Formula	Space group	Case	Theory	Result	observed
Cd3HgS4	P-43m	-	PET-OMAD-S (machine-learned potential)	longitudinal speed of sound in a polycrystal 3.835 km/s; transverse speed of sound in a polycrystal 1.724 km/s; elastic Debye temperature 198.4 K	-
tetragonal Cu₂SiO₄	I4₁/amd	uniaxial strain ∥ [001]: -1.5%	DFT (PBEsol)	spin polarisation near the Fermi level -5.69 %; largest spin moment on one atom 0.585 μB; energy relative to the unstrained cell 0.586 meV/atom	-
kappa-Zr₉Mo₄Ni	-	-	DFT (PBE)	largest spin moment on one atom 0.000 μB	-
L21 ScAg₂In	-	-	DFT (PBE)	volume 19.7 Å³/atom	volume 18.97 Å³/atom (diffraction)
fcc Mo	-	-	DFT (LDA)	volume 15.2 Å³/atom	Mo (Im-3m): volume 15.58 Å³/atom (diffraction)
wurtzite InN	-	+3% isotropic strain within the (101̄0) plane	DFT (PBEsol)	volume 16.0 Å³/atom	unstrained InN (P63mc): volume 15.39 Å³/atom (diffraction)
A7 Sb	-	uniaxial strain ∥ [0001]: +0.75%	DFT (PBEsol)	volume 29.6 Å³/atom	unstrained Sb (R-3m): volume 29.99 Å³/atom (78 K, diffraction)
CsInCl4	R-3m	-	SevenNet-l3i5 (machine-learned potential)	volume 32.1 Å³/atom	-